rock-salt EuO | HSE06+D3 | theoretical band-gap energy 0.00 eV; vs measured: optical gap = 1.11 eV (rock-salt, 300 K)
SrAl2O4 in P21, on the r2SCAN structure | G0W0 from r²SCAN | theoretical band-gap energy 7.36 eV; vs measured: optical gap = 6.5 eV (onset of fundamental absorption in VUV spectra)
sinoite (Si2ON2) | PBE+D3 | theoretical band-gap energy 5.10 eV
HoVO4 in I41/amd | rVV10 (remark: 4f levels left out) | theoretical band-gap energy 2.79 eV; vs measured: band gap = 3.79 eV (optical absorption)
rock-salt BaS, on the r2SCAN+rVV10 structure | B3LYP | theoretical band-gap energy 3.58 eV; vs measured: band gap = 3.81 eV (NaCl type, single crystal, 2 K, indirect, X conduction band to Gamma valence band)
cubic Sc2O3 | r²SCAN0 | theoretical band-gap energy 6.88 eV; vs measured: band gap = 6.0 eV (approximate)
stibnite Sb2S3 in Pnma | SCAN | theoretical band-gap energy 1.48 eV; vs measured: band gap = 1.7 eV (antimonite)
indium iodide (InI) in Cmcm, on the r2SCAN+rVV10 structure | HSE06, changed by as much as spin-orbit coupling changes the semilocal one | theoretical band-gap energy 1.37 eV
2-MnP4, on the r2SCAN structure | HISS | theoretical band-gap energy 2.01 eV; vs measured: MnP4 (monoclinic 8-layer (8L), C2/c): band gap = 0.28 eV (single crystal, thermal gap, twice the resistivity activation energy, resistivity vs temperature)
GaBr3 in P21/c | HSE06+D3 | theoretical band-gap energy 4.48 eV
potassium indium selenide (KInSe2) in C2/c | r²SCANh | theoretical band-gap energy 2.64 eV; vs measured: KInSe2 (C2/c): optical gap = 2.71 eV (at an unstated temperature, from a Tauc plot of absorption, on a film)
gamma-Ge3N4 in Fd-3m | PBEsol | theoretical band-gap energy 2.12 eV
monoclinic TlGaSe2, on the r2SCAN+rVV10 structure | G0W0 from HSE06 | theoretical band-gap energy 2.43 eV; vs measured: band gap = 1.93 eV (indirect)
NaCeP2Se6 in P2_1/c | HSE06 | theoretical band-gap energy 2.98 eV
3R-LaCuO2 | RPBE | theoretical band-gap energy 2.59 eV
sillenite Bi12SiO20 | r²SCANh | theoretical band-gap energy 3.62 eV; vs measured: band gap = 3.2 eV (single crystal)
CuHg(SeO3)2 in P21/c | r²SCANh | theoretical band-gap energy 3.19 eV
Zn3P2S8 in P-4n2, on the r2SCAN structure | CAM-B3LYP | theoretical band-gap energy 6.46 eV; vs measured: band gap = 3.12 eV (optical)
rutile SnO2 in P42/mnm, on the r2SCAN structure | PBE0 | theoretical band-gap energy 3.55 eV; vs measured: band gap = 3.5 eV (rutile)
Ni2SiO4 in Fd-3m | r²SCAN+U | theoretical band-gap energy 3.68 eV
NdN in Fm-3m, on the r2SCAN structure | G0W0 from HSE06 (remark: 4f levels left out) | theoretical band-gap energy 0.85 eV
spinel ZnFe2O4, on the r2SCAN+U structure | G0W0 from r²SCAN+U | theoretical band-gap energy 3.13 eV; vs measured: band gap = 1.9 eV (approximate value)
pseudo-hollandite TlCr5Se8 | r²SCAN, corrected for spin-orbit coupling | theoretical band-gap energy 0.36 eV
Fe2B2O5 in P-1, on the r2SCAN+U structure | G0W0 from r²SCAN+U with spin-orbit coupling | theoretical band-gap energy 3.99 eV; vs measured: band gap = 3.6 eV (absorption edge from diffuse reflectance)
TbFeO3 in Pnma | HSEsol (remark: 4f levels left out) | theoretical band-gap energy 3.51 eV
calcium vanadium oxide (CaV2O6) in C2/m | r²SCANh | theoretical band-gap energy 4.19 eV
Ag5SbS4 in Cmc21, on the r2SCAN structure | r²SCAN0 | theoretical band-gap energy 2.51 eV; vs measured: band gap = 1.62 eV (stephanite, powder, diffuse reflectance spectroscopy)
Na3MoO4Cl in P4/nmm, on the r2SCAN structure | G0W0 from r²SCAN | theoretical band-gap energy 7.57 eV
potassium copper sulfide (KCu3S2) in C2/m, on the r2SCAN structure | an optimally tuned hybrid with spin-orbit coupling | theoretical band-gap energy 1.75 eV; vs measured: band gap = 1.46 eV (powder, UV-vis absorption)
SrBi2Nb2O9 in Cmc21 | rVV10 | theoretical band-gap energy 2.43 eV; vs measured: band gap = 3.43 eV (powder, UV-visible absorption edge)
Li2SO4·H2O in P21 | PBE0 | theoretical band-gap energy 8.35 eV
calcium iodide (CaI2) in P-3m1 | r²SCANh | theoretical band-gap energy 4.81 eV; vs measured: band gap = 6.0 eV